At the SevenNet-0 (machine-learned potential) level, cubic perovskite calcium titanium trioxide shows a cell volume per atom of 11.8 Å3/atom. In experiments on CaTiO3 (Pnma), the volume is 11.17 Å³/atom (298 K, diffraction). According to PBE, orthorhombic K$_{6}$NaCrAs$_{4}$ [Pmn2$_{1}$] has an enthalpy of formation of -0.33 eV atom⁻¹. According to PBEsol, tetragonal VTaO$_{4}$ [I$\bar{4}$m2] (spins ferromagnetic) has a cell volume per atom of 12.1 Å3/atom. At the LDA level, a sheet of Hf3Se5Te (+0.8% uniaxial strain along a shortest lattice vector) shows an IP of 5.54 eV. According to PBEsol, monoclinic ScMo$_{2}$Cr [P2/m] has a mass per unit volume of 7.892 g/cm³, an average distance from each atom to its closest neighbor of 2.646 Å, a unit cell dimension a of 2.745 Å, a length of lattice vector b of 4.311 Å, a length of lattice vector c of 5.215 Å and an interaxial angle β in the conventional cell of 99.93 °. According to PBE, zinc blende gallium mononitride (-1.5% uniaxial strain along [111]) has a computed lowest direct bandgap of 1.526 eV. When unstrained GaN (cubic, F-43m) is measured, the band gap is 3.3 eV. At the PET-OMat-S (machine-learned potential) level, tetragonal Li$_{4}$VH$_{4}$ [I4/m] (remark: not the ground state; doubtful: it relaxed to a cell whose proportions differ from the given one's by over 8%) shows a B$_{0}$ of 38 GPa. According to HSE06@PBE, monoclinic K$_{2}$SnGeBr$_{6}$ [Pm] (on the lattice of K2SnGeCl6) has a computed band gap of 3.14 eV. According to r2SCAN, an isolated sheet of cadmium diiodide has an electron affinity of 3.77 eV. According to PBE, tetragonal Rb$_{2}$FBr [P4/mbm] (-0.5% uniaxial strain along [100]) has a computed band gap of 3.61 eV. At the GFN1-xTB (tight binding) level, an isolated sheet of MoSSe shows a lowest zone-center optical phonon frequency (negative if imaginary) of 175.1 1/cm. According to PBE, hexagonal Y$_{2}$InGaO$_{6}$ [P$\bar{6}$m2] (at 3 GPa) has a unit cell dimension a of 3.607 Å, a length of lattice vector c of 11.89 Å, a mass per unit volume of 5.683 g/cm³, an average distance from each atom to its closest neighbor of 2.070 Å, a minimum first-shell distance around O of 1.870 Å and a maximum first-shell bond length around oxygen of 2.307 Å.